- Ni4Al2BiSb (space group Pm): DFT (PBE) (remark: doubtful: it includes the strain energy of another functional's geometry) formation energy from the elements -0.2 eV per atom
- ZrHfO4 (space group I-4m2): DFT-LDA formation energy from the elements -3.8 eV per atom
- orthorhombic Mo3WSe8 (space group No. 44): r²SCAN+rVV10 formation energy from the elements -0.7 eV per atom
- trigonal NiAlCo (space group No. 156): SevenNet-0 (machine-learned potential) formation energy from the elements -0.2 eV per atom
- cubic HGaO2 (space group No. 198): r²SCAN+rVV10 (remark: doubtful: it includes the strain energy of another functional's geometry) formation energy from the elements -1.7 eV per atom [measured: HGaO2 (Pnma): formation enthalpy -705.1 kJ/mol (powder, from solubility measurements and heat-capacity entropy)]
- hexagonal Ga2AlN3 (space group No. 186): SCAN (remark: doubtful: it includes the strain energy of another functional's geometry) formation energy from the elements -0.9 eV per atom
- Mo5Ge3 (space group P63/mcm): DFT (PBE) formation energy from the elements 0.0 eV per atom
- Fe2CoNi (space group P4/mmm): PET-OMat-S (machine-learned potential) (remark: doubtful: it relaxed to a cell whose proportions differ from the given one's by over 8%) formation energy from the elements 0.0 eV per atom